Q: What does mTASK give for In2Al4PSb5 (space group Cm) (-3.6% equibiaxial strain in (001))?
A: The calculated smallest direct gap is 1.225 eV.

Task: estimate the HSE result for Pb2Hg3ZnS6 (space group P3m1).
Answer: calculated smallest direct gap 1.374 eV and hole mass (harmonic mean over directions) 0.398 m_e

Task: estimate the HSE result for PbHg2STe2 (space group Imm2).
Answer: calculated smallest direct gap 1.208 eV

Task: estimate the HSEsol result for GeSe (space group P6_3mc).
Answer: calculated smallest direct gap 1.629 eV
Experimentally, GeSe (orthorhombic layered, Pnma) has a smallest direct gap of 1.21 eV (300 K, photoreflectance).

Task: estimate the r2SCAN0 result for MgPbSn2Se4 (space group P2/m) (+5.4% [100]/[010] shear strain).
Answer: calculated smallest direct gap 0.337 eV

Q: What does HSE give for Rb4NaI5 (space group Immm)?
A: The calculated smallest direct gap is 4.721 eV.

Q: What does PBEsol+D3 give for AgCd2AlSe4 (space group Cm)?
A: The calculated smallest direct gap is 0.401 eV.

Task: estimate the DFT-LDA result for C2H6Cl2SO (space group P21) (at 6 GPa).
Answer: calculated smallest direct gap 2.434 eV

Q: What does HSE give for SrPdS (space group I4_1md)?
A: The calculated smallest direct gap is 0.929 eV.

Q: What does HSE06+D3(BJ) give for C5H11NO2 (space group P2_1/c)?
A: The calculated smallest direct gap is 7.255 eV.

Task: estimate the HSE06+D3 result for C30H12O4 (space group P-1).
Answer: calculated smallest direct gap 2.193 eV
In the lab, C30H12O4 (P-1) shows an optical gap of 2.2 eV (film, UV-vis absorption onset).

Task: estimate the r²SCAN result for Li2CdSTe (space group P3m1) (+1.5% equibiaxial strain in (0001)).
Answer: calculated smallest direct gap 2.186 eV

Task: estimate the PBE0@PBE result for SiO2 (space group Fd-3m) (+4.5% [111] uniaxial strain).
Answer: calculated smallest direct gap 7.669 eV
In the lab, unstrained SiO2 (P42/mnm) shows an optical gap of 8.75 eV (single crystal, 290 K, optical absorption threshold).

Q: What does GGA-PBEsol give for chalcopyrite ZnGeP2 (space group I-42d) (-1% equibiaxial strain in (110))?
A: The calculated smallest direct gap is 1.108 eV.
In experiments on unstrained ZnGeP2 (I-42d), the smallest direct gap is 2.34 eV (300 K, reflectance spectra).

Q: What does GGA-PBEsol give for HgSb2SeSCl2 (space group Cm) (-2% equibiaxial strain in (100))?
A: The calculated smallest direct gap is 0.661 eV.

Q: What does RS-DDH give for AlAsSiS (space group P3m1) (+1% biaxial strain in (0001), no Poisson relaxation)?
A: The calculated smallest direct gap is 2.652 eV and the median energy of the optical transitions is 5.635 eV.

Task: estimate the HSE result for SrSb4 (space group P21/c).
Answer: calculated smallest direct gap 1.034 eV

Task: estimate the QSGW result for CoCl3 (space group R-3).
Answer: calculated smallest direct gap 4.889 eV and median energy of the optical transitions 8.894 eV

Task: estimate the HSE result for Ag2HgSiS4 (space group Pmn21) (-3% biaxial strain in the (001) plane).
Answer: calculated smallest direct gap 1.715 eV, median energy of the optical transitions 6.803 eV, energy relative to the unstrained cell 12.22 meV/atom and mean in-plane stress, positive in tension -2.702 GPa

Q: What does evGW@r2SCAN give for CCl4 (space group I-42m)?
A: The calculated smallest direct gap is 9.493 eV and the median energy of the optical transitions is 16.55 eV.

Q: What does HSE06+D3(BJ) give for C8H12O4 (space group P-1)?
A: The calculated smallest direct gap is 5.140 eV.

Q: What does HSE give for Hf2ZrPbO8 (space group P-42m)?
A: The calculated smallest direct gap is 3.818 eV and the median energy of the optical transitions is 9.482 eV.

Q: What does HSE give for chalcopyrite CuGaS2?
A: The calculated smallest direct gap is 2.202 eV.
Experiment gives it a band gap of 2.43 eV.

Task: estimate the MS0 result for YRhH6 (space group R-3m).
Answer: calculated smallest direct gap 2.754 eV

Q: What does HSE give for SrO2 (space group Pnma) (+1% equibiaxial strain in (010))?
A: The calculated smallest direct gap is 4.791 eV.

Task: estimate the HSE result for Cu2InBS4 (space group I-4).
Answer: calculated smallest direct gap 2.483 eV

Task: estimate the HSE result for K2SnCl4I2 (space group I4/mmm) (cell parameters taken from Rb2SnCl4I2).
Answer: calculated smallest direct gap 2.395 eV and median energy of the optical transitions 8.853 eV

Q: What does r2SCAN0 give for C20H20S2 (space group P-1) (under 2 GPa pressure)?
A: The calculated smallest direct gap is 4.091 eV.

Q: What does GW (G₀W₀@PBE) give for CuPt-ordered Ga2PAs (space group R3m) (under 1 GPa pressure)?
A: The calculated smallest direct gap is 1.893 eV.
When GaP0.5As0.5 (alloy, F-43m) is measured, the smallest direct gap is 2.04 eV (polycrystal, 1e+17 carriers per cm³, 300 K, electroreflectance).

Q: What does HSE03 give for Lu2TaNbO8 (space group P2)?
A: The calculated smallest direct gap is 5.008 eV and the median energy of the optical transitions is 9.700 eV.

Task: estimate the r²SCAN result for Ti3Si5C8 (space group P3m1) (+2% biaxial strain in the (11-20) plane, other dimensions held).
Answer: calculated smallest direct gap 0.865 eV

Q: What does GGA-PBEsol give for moissanite-6H (SiC) (+3.6% [11-20]/[1-100] shear strain)?
A: The calculated smallest direct gap is 2.902 eV.
Measurements on unstrained SiC (cubic, F-43m) find a smallest direct gap of 6.0 eV (300 K).